Calculated properties

Formula, Symmetry, System, Method, Remark, Result, measured
V3Se4, "C2/m, no. 12", -, PW91, -, magnetization M 0.28 μB per atom, -
Pt, "Fm-3m, no. 225", -, GFN1-xTB (tight binding), -, ΔE vs. HCP 39.36 meV/atom, -
GaBP2, "R3m, no. 160", under biaxial strain of -2% in the (0001) plane, DFT-PBE, without LO-TO splitting, highest phonon wavenumber at q = 0 (without LO–TO splitting) 714 cm^-1, -
Al3GaO6, "R-3, no. 148", under biaxial strain of -2% in the (0001) plane, DFT-PBEsol, -, V/N 8.6 A^3/atom, -
GeS2, "P3221, no. 154", -, DFT (LDA), -, theoretical bandgap energy 1.49 eV, GeS2 (phase not stated): band gap 3.4 eV
B2 ScAl, "Pm-3m, no. 221", -, DFT (LDA), -, C44 101.6 GPa; νH 0.268, -
moncheite (PtTe2), -, -, r2SCAN+D3(BJ), -, lattice parameter a 4.041 Å; cell parameter along the c axis 5.246 Å; calculated density 10.08 g/cm³; avg. NN distance rNN 2.700 Å; shortest Pt nearest-neighbour distance 2.700 Å; longest Pt bond length in the first coordination shell 2.700 Å, "a = 4.018, c = 5.212 Å (CdI2 type), density 10.16 g/cm³ (moncheite)"
rock-salt LaS, "Fm-3m, no. 225", -, DFT-PBEsol, -, DOS near EF (about ±0.4 eV) 0.520 states/eV per atom, -
Ti2CN, "P-3m1, no. 164", -, DFT-PBEsol, -, DOS near EF (about ±0.2 eV) 0.436 states/eV per atom; average vF 3.639 10⁵ m/s, -
Mo2SSe3, -, "freestanding sheet, biaxially strained in plane by -1.6%", GFN1-xTB (tight binding), doubtful, harmonic average of the effective mass of holes over crystal directions 1.111 m₀, -
Ag2Li2Ta3NbO12, "R3, no. 146", -, DFT-PBEsol, -, V/N 11.4 A^3/atom, -
Cs3Gd2Br9, R-3c, -, PBE+U, -, lattice parameter a 14.03 Å; cell parameter along the c axis 20.18 Å, "a = 13.721, c = 19.39 Å (Cs3Tl2Cl9 type, Guinier powder diffraction)"
In2SeS, Pmn21, "+1.6% biaxial strain in the (001) plane, other dimensions held", DFT-r2SCAN, -, avg. NN distance rNN 2.571 Å; shortest Se nearest-neighbour distance 2.645 Å; longest Se bond length in the first coordination shell 2.677 Å, -
FeMnSSe, "R3m, no. 160", under biaxial strain of +2.4% in the (10-10) plane, DFT-PBE, -, theoretical bandgap energy 0.00 eV, -
Cu2PbSnSe4, "I-4, no. 82", -, DFT-PBE, -, formation energy from the elements -0.27 eV/atom, -
cubic perovskite BaZrO3, -, +1% strain applied along the [111] axis, DFT-PBE, doubtful, ε(0) 69.6, "unstrained BaZrO3 (Pm-3m): static permittivity 43 (ceramic, at 1 MHz)"
α-SnO, P4/nmm, -1.5% biaxial strain in the (001) plane, r2SCAN+rVV10, -, density of states at the Fermi level 0.020 states/eV per atom, -
NbZr3O8, "Pmmm, no. 47", -, DFT-PBEsol, doubtful, DOS near EF (about ±0.4 eV) 0.325 states/eV per atom, -
rooseveltite (BiAsO4), -, -, SevenNet-0 (machine-learned potential), -, formation energy from the elements -1.34 eV/atom, BiAsO4 (phase not stated): formation enthalpy -795.21 kJ/mol (298.15 K)
HfPd4Te5Se5, P3m1, -, DFT (LDA), -, DOS near EF (about ±0.4 eV) 0.430 states/eV per atom, -
epsilon-FeSi-type NiSi, -, -, PET-MAD-S 1.6 (machine-learned potential), -, min. optical phonon freq. at Γ (imag. as negative) 113.1 cm^-1, -
double perovskite Cs2NaLaCl6, -, -, DFT-PBE, -, calculated density 3.049 g/cm³; avg. NN distance rNN 3.017 Å; lattice parameter a 11.17 Å; mean Na-site bond distance (CN = 6) 2.806 Å, "a = 10.992 Å (X-ray powder diffraction); Cs2NaLaCl6 (elpasolite, Fm-3m): density 3.26 g/cm³ (single crystal, Ce-doped)"
IrPd3, "P-6m2, no. 187", lattice fixed to that of IrRh3, DFT (LDA), -, avg. NN distance rNN 2.658 Å; mean Pd-site bond distance (CN = 12) 2.670 Å, -
MnNi2Si, Fm-3m, -, optB86b-vdW, -, formation energy from the elements -0.34 eV/atom, -